DFT results

PET-OMAD-S+D3(BJ) (machine-learned potential) run on LuScTe2BrCl in Pmm2, +1.5% biaxial strain in the (001) plane finished: lowest optical phonon at the zone centre (negative if imaginary) = 28.77 cm⁻¹
TASK run on ScSeF in P63/mmc, #194 finished: mean electron mass = 0.48 electron masses
HISS run on In2ScTe2S2 in Cm, #8 finished: theoretical band gap = 0.00 eV
PBEsol run on Al2InP2As in I-4m2, #119, -4.5% (110) biaxial strain finished: energy relative to the unstrained cell = 34.01 meV/atom, mean in-plane stress, positive in tension = -5.540 GPa
vdW-DF3-opt2 run on Bi2AsPSe8 in P1, #1 finished: volume = 27.3 Å³ per atom
HSE06 run on ZnHg2Mg2S5 in R3m, #160, -0.75% (11-20) biaxial strain finished: lowest optical phonon at the zone centre (negative if imaginary) = 23.61 cm⁻¹
r2SCAN run on half-Heusler PdYSb finished: lowest optical phonon at the zone centre (negative if imaginary) = 142.0 cm⁻¹, mean lattice thermal conductivity at 300 K = 7.057 W/(m K), mean lattice thermal conductivity at 300 K with a single isotope of each element = 7.227 W/(m K) [experiment: thermal conductivity = 2.4 W/(m K) (300 K, lattice part)]
HSE06 run on AgPd in C2/m, #12 finished: theoretical band gap = 0.00 eV
TM run on CuNi2Fe in P4/mmm, #123, constrained to the FePd2Cu lattice finished: theoretical band gap = 0.00 eV
MACE-MPA-0 (machine-learned potential) run on AlHfTi6 in P-6m2, #187 finished: energy of formation = -0.08 eV per atom
r2SCAN run on Sc2RhAu in P4/mmm finished: density = 9.007 g/cm³, mean distance to the nearest neighbour = 2.836 Å, lattice constant a = 3.263 Å, lattice constant c = 6.750 Å, mean distance from the Au site to its 14 nearest neighbours = 3.075 Å
PET-OMat-S+D3(BJ) (machine-learned potential) run on Sc2Cl2I3Br in P1, #1 finished: lowest optical phonon at the zone centre (negative if imaginary) = 45.55 cm⁻¹
PBEsol run on V2BiYO8 in I-4m2, #119 finished: mean lattice thermal conductivity at 300 K = 3.732 W/(m K), lattice thermal conductivity across the c axis at 300 K = 3.328 W/(m K), lattice thermal conductivity along the c axis at 300 K = 4.540 W/(m K), mean lattice thermal conductivity at 300 K with a single isotope of each element = 3.734 W/(m K)
HSE06 run on Bi4Mg5Ca in P-3m1, #164 finished: theoretical smallest direct gap = 0.637 eV
r2SCAN run on zircon-type VBiO4 finished: theoretical smallest direct gap = 2.869 eV
r²SCAN+D3(BJ) run on AlGaO3 in R3m, #160, at 0.5 gigapascals (remark: doubtful: it relaxed to a cell whose proportions differ from the given one's by over 8%) finished: lowest optical phonon at the zone centre (negative if imaginary) = 153.0 cm⁻¹, mean lattice thermal conductivity at 300 K = 6.043 W/(m K), lattice thermal conductivity across the c axis at 300 K = 5.685 W/(m K), lattice thermal conductivity along the c axis at 300 K = 6.759 W/(m K), mean lattice thermal conductivity at 300 K with a single isotope of each element = 6.060 W/(m K)
PBEsol run on Rb2Li2TeSe in Imma finished: mean electron mass = 0.24 electron masses
r2SCAN run on CdAs2 in P-3m1, #164 finished: lattice constant a = 3.773 Å, lattice constant c = 5.362 Å, density = 6.588 g/cm³, mean distance to the nearest neighbour = 2.714 Å, mean distance from Cd to its 6 nearest neighbours = 2.936 Å [experiment: CdAs2 (tetragonal, I4122): density = 5.8 g/cm³]
GFN1-xTB (tight binding) run on In3BN4 in P-43m, #215, at 9 gigapascals finished: volume = 13.1 Å³ per atom
HSE06+D3(BJ) run on LaBr3 in Cmcm, #63 finished: energy of formation = -2.48 eV per atom [experiment: LaBr3 (P63/m): formation enthalpy = -907.3 kJ/mol, or -2.351 eV/atom (powder, 298.15 K, solution calorimetry in HCl)]
PET-OMat-S+D3(BJ) (machine-learned potential) run on CrSiTe3 in R-3, +2.4% uniaxial strain along [1-100] finished: energy relative to the unstrained cell = 3.640 meV/atom, uniaxial stress, positive in tension = 1.922 GPa
HSE06 run on W3Ta in Cmcm, #63 finished: theoretical band gap = 0.00 eV
PBEsol run on AlMn2Mo in Fm-3m, #225, -3% (001) biaxial strain finished: lowest optical phonon at the zone centre (negative if imaginary) = 201.0 cm⁻¹
HSE06 run on SnBaO2 in Pmmn, #59 finished: volume = 24.7 Å³ per atom